DFT-PBE predicts that Cu3Zn2Pd in P-3m1 (remark: doubtful: it includes the strain energy of another functional's geometry) has a formation energy from the elements of -0.15 eV/atom.

MACE-MPA-0 (machine-learned potential) predicts that a neutral vacancy on the Te sublattice (V_Te) (next to 3 P) in a sheet of AsPTe3 (vs. pure elements, 30 atoms/cell) has a formation energy of 0.45 eV.

revPBE predicts that a freestanding sheet of B2CSe (remark: doubtful) has an EA of 1.91 eV.

DFT-PBEsol predicts that cubic VFeBi in F-43m, no. 216 has a calculated band gap Eg of 0.33 eV.

DFT-PBE predicts that the L10 PtNi (1 1 0) surface in P4/mmm, no. 123 (thickness t = 7.6 Å) has an average DOS within approximately ±0.2 eV of the Fermi level of 2.115 states/eV per atom.

SevenNet-0 (machine-learned potential) predicts that a neutral O vacancy (site 5 of 8) in HfTi3O8 in Pm (24-atom cell, from the pure elements) has a formation energy of 6.40 eV.

PBEsol+D3(BJ) gives a slab model of the (110) surface of CdTe (≈9 Å thick, Te → S substitution at the outermost Te sites) an ionisation energy of 5.52 eV.

rev-vdW-DF2 gives a freestanding sheet of rhombohedral SnPS3 in R-3, no. 148 (2 layers thick) a cleavage energy Ecl of 0.26 J m⁻².

HSE06@PBE gives the rhombohedral GaAlO3 (0001) surface in R-3, no. 148 (thickness t = 13.4 Å) a calculated direct band gap of 5.272 eV. In the lab, GaAlO3 (alloy, R-3c) shows a band gap of 6.45 eV (film, XPS energy-loss onset).

DFT (LDA) predicts that a slab model of the (110) surface of AuInSn2 (approximately 7 Å thick, indexed in the unit cell of the ordered structure) (remark: doubtful) has an average DOS within approximately ±0.2 eV of the Fermi level of 0.515 states/eV per atom.

DFT-r2SCAN predicts that monoclinic Al2B4N3P3 in Cm, no. 8 (remark: doubtful: it includes the strain energy of another functional's geometry) has a formation energy from the elements of -0.55 eV/atom.

PET-OMat-S (machine-learned potential) gives orthorhombic Cu4MnCdSn2S8 in Amm2, no. 38 a bulk modulus B0 of 64 GPa.

DFT-PBE gives spinel LiTi2O4 in Fd-3m, no. 227 a formation energy from the elements of -2.87 eV/atom.

DFT-PBEsol predicts that the trigonal Al3NPAs (11-20) surface in P3m1, no. 156 (thickness t = 7.3 Å) has an ionisation energy of 5.31 eV.

DFT-PBEsol gives a slab model of the (11-20) surface of TiN (≈7 Å thick, Ti → Mo substitution at the outermost Ti sites) a mean nearest-neighbour (NN) spacing of 2.039 Å, a thickness between the outermost atoms of 5.482 Å and a shortest interatomic distance between a substituted site and the remainder of the film of 1.960 Å.

PET-OMAD-S (machine-learned potential) gives the (110) surface of LiCdPtSn in F-43m (4.6 Å film) an E_surf of 0.76 J m⁻².

DFT-PBEsol gives the C54 TiGe2 (1 0 0) surface (thickness t = 5.0 Å) a mean nearest-neighbour (NN) spacing of 2.507 Å, an extent of the slab's atomic coordinates along the surface normal of 3.436 Å and a shortest interatomic distance of 2.460 Å.

vdW-DF-cx predicts that orthorhombic PdPtGeSi in Pmn21, no. 31 (remark: doubtful: it includes the strain energy of another functional's geometry) has a mixing energy relative to Pt2GeSi and Pd2GeSi in the Pmn21 structure of -4.004 meV per atom.

DFT-PBE gives fcc Au an average DOS within approximately ±0.2 eV of the Fermi level of 0.275 states/eV per atom and a Fermi velocity averaged over the Fermi surface of 13.64 10⁵ m/s.

PBE+D3(BJ) gives tetragonal Cs2CdF4 in I4/mmm, no. 139 a c44 of 8.14 GPa, a Voigt-Reuss-Hill Poisson ratio ν_VRH of 0.338, a longitudinal sound velocity vl (polycrystalline) of 3.392 km s⁻¹, a transverse acoustic velocity vT in polycrystalline form of 1.680 km s⁻¹ and a Debye characteristic temperature from elastic data of 202.2 K.

MACE-MPA-0 (machine-learned potential) gives NiAs-type CrSb in P63/mmc an average volume per atom of 21.2 Å³/atom. Experiment gives it a volume of 19.88 Å³/atom (diffraction).

DFT-PBEsol predicts that Ta substituting for W (site 1 of 2) in W3MoSi8 in Cmmm (1 in 9) has an average DOS within approximately ±0.4 eV of the Fermi level of 0.187 states/eV per atom.

DFT-r2SCAN gives monoclinic HfMoO5 in Pm, no. 6 a lattice parameter along the a axis of 3.932 Å, a lattice parameter b of 3.759 Å, a c-axis length of 6.450 Å, a mass per unit volume of 6.232 g/cm3, a mean nearest-neighbour (NN) spacing of 1.876 Å and a mean interatomic distance between molybdenum and its 6 nearest neighbouring atoms of 1.922 Å.

r²SCAN+D3(BJ) gives Sb incorporated on the As sublattice (Sb_As) (next to 1 Ga and 3 In) in trigonal In5GaN3As3 in P31m, no. 157 (1/9 substitution) an average DOS within approximately ±0.4 eV of the Fermi level of 0.194 states/eV per atom.

PW91 predicts that trigonal TaPtS3Se in P3m1, no. 156 has an average DOS within approximately ±0.4 eV of the Fermi level of 0.295 states/eV per atom.

DFT-PBE predicts that Cu incorporated on the Ni sublattice (Cu_Ni) in monoclinic Co2NiSi6 in C2/m, no. 12 (1/4 substitution) has an average DOS within approximately ±0.4 eV of the Fermi level of 0.230 states/eV per atom.

DFT-PBEsol predicts that the orthorhombic AgTaS3 (1 1 0) surface in Cmcm, no. 63 (thickness t = 9.7 Å) has an EA of 5.17 eV.

DFT-HSE06 gives a slab model of the (001) surface of Cu2S (≈8 Å thick, Cu → Li substitution at the outermost Cu sites) a calculated band gap Eg of 1.59 eV.

DFT-r2SCAN predicts that orthorhombic Sn2Si3CGe4 in Imm2, no. 44 has an average DOS within approximately ±0.4 eV of the Fermi level of 0.113 states/eV per atom.

PBE+D3(BJ) predicts that the monoclinic ordered Ge0.5Si0.5O2 (0 0 1) surface in P21, no. 4 (thickness t = 21.1 Å) (remark: doubtful: it includes the strain energy of another functional's geometry) has an E_surf of 1.59 J m⁻².

DFT-PBE predicts that the monoclinic SrGa2Al2 (0 1 0) surface in C2/m, no. 12 (thickness t = 4.4 Å) (remark: doubtful: it includes the strain energy of another functional's geometry) has an E_surf of 0.76 J m⁻².

DFT-PBE gives the orthorhombic MoGeSi (0 0 1) surface in Cmcm, no. 63 (thickness t = 4.6 Å) an electron work function of 4.32 eV.